Computed values

[revPBE+D3] Zn2MoO4(TeO3) in P21, No. 4 (remark: D3 may have made this false): formation energy = -1.45 eV atom⁻¹
[PBE] α-Al2O3 in R-3c, No. 167: formation energy = -2.98 eV atom⁻¹ [experiment: formation enthalpy -1675.7 kJ/mol (rhombohedral, 298 K)]
[optB88-vdW] cubanite (CuFe2S3): formation energy = -0.45 eV atom⁻¹
[MS2] α-Cr2O3: formation energy = -2.36 eV atom⁻¹ [experiment: formation enthalpy -270 kcal/mol (298 K)]
[HSE06] Y5Pb3 in P63/mcm, No. 193: formation energy = -0.72 eV atom⁻¹ [experiment: formation enthalpy -519 kJ/mol (give or take 0.037, by direct synthesis calorimetry)]
[optB86b-vdW] rock-salt CoO: formation energy = -0.76 eV atom⁻¹ [experiment: formation enthalpy -237.9 kJ/mol (cubic, 298.15 K)]
[vdW-DF2] hP12-WB2 in P63/mmc, No. 194: formation energy = -0.17 eV atom⁻¹
[vdW-DF2] LaTi2Al20 in Fd-3m: formation energy = -0.25 eV atom⁻¹
[HSE06] KBH4 in P42/nmc, No. 137: formation energy = -0.42 eV atom⁻¹ [experiment: KBH4 (Fm-3m): formation enthalpy -0.38 eV/atom]
[HSE06+D3] AlB2-type TiB2: formation energy = -1.25 eV atom⁻¹ [experiment: formation enthalpy -323.84 kJ/mol (AlB2 type, 298 K)]
[revPBE] SrGa2O4 in P21/c, No. 14: formation energy = -2.09 eV atom⁻¹
[revPBE] Ba2YCu3O7 in Pmmm, No. 47: formation energy = -1.67 eV atom⁻¹ [experiment: formation enthalpy -2660 kJ/mol, or -2.12 eV/atom (solution calorimetry)]
[SCAN] CsCl-type ScPt: formation energy = -1.47 eV atom⁻¹ [experiment: formation enthalpy -209.6 kJ/mol, or -1.086 eV/atom]
[optB88-vdW] α-Zn3P2 in P42/nmc: formation energy = -0.21 eV atom⁻¹ [experiment: formation enthalpy -38 kcal/mol (298 K)]
[B3LYP] Na2O2 in P-62m, No. 189: formation energy = -1.22 eV atom⁻¹ [experiment: formation enthalpy -513.2 kJ/mol (hexagonal, 298 K)]
[BEEF-vdW] EuIr2Si2 in I4/mmm: formation energy = -0.92 eV atom⁻¹
[LAK] Pb5S2I6 in C2/m, No. 12: formation energy = -0.77 eV atom⁻¹
[r²SCAN] akimotoite (MgSiO3) in R-3, No. 148: formation energy = -2.96 eV atom⁻¹ [experiment: formation enthalpy -1509 kJ/mol (akimotoite, 298 K)]
[optB88-vdW] chalcopyrite AgAlSe2: formation energy = -0.65 eV atom⁻¹
[PBE+D3] pyrite-type MnSe2 in Pa-3 (remark: D3 may have made this false): formation energy = -0.44 eV atom⁻¹ [experiment: formation enthalpy -40 kcal/mol]
[vdW-DF3-opt2] Ti4Ni2O in Fd-3m, No. 227: formation energy = -1.15 eV atom⁻¹
[revPBE+D3] CeRhAs in Pnma, No. 62: formation energy = -1.13 eV atom⁻¹
[vdW-DF2] brownmillerite Sr2Co2O5 in Ima2, No. 46: formation energy = -2.16 eV atom⁻¹
[HSE06, corrected for spin-orbit coupling] cotunnite (PbCl2): formation energy = -1.12 eV atom⁻¹ [experiment: formation enthalpy -85.9 kcal/mol (single crystal, 298 K, emf)]